Formula, Symmetry, Functional, Average volume per atom [Å³/atom], measured
BaFe2(P2O7)F2, Pmmn, r2SCAN+U, 13.4, volume 13.35 Å³/atom (diffraction)
LaPtSn, P-62m, r²SCAN, 23.9, LaPtSn (Pnma): volume 23.63 Å³/atom (diffraction)
trigonal Ge3SiO8, No. 154, r²SCAN, 13.3, -
rhombohedral InSbTe2, No. 160, r2SCAN+rVV10, 32.7, -
tetragonal cadmium zinc telluride Cd4ZnTe5, No. 82, r²SCAN, 33.8, -
orthorhombic RbPO3, No. 62, HSE06+D3, 17.1, RbPO3 (P21/c): volume 16.50 Å³/atom (diffraction)
cubic ZrOS, -, r²SCAN, 15.6, volume 15.40 Å³/atom (diffraction)
orthorhombic Ta3Mo intermetallic, No. 71, r²SCAN, 17.4, -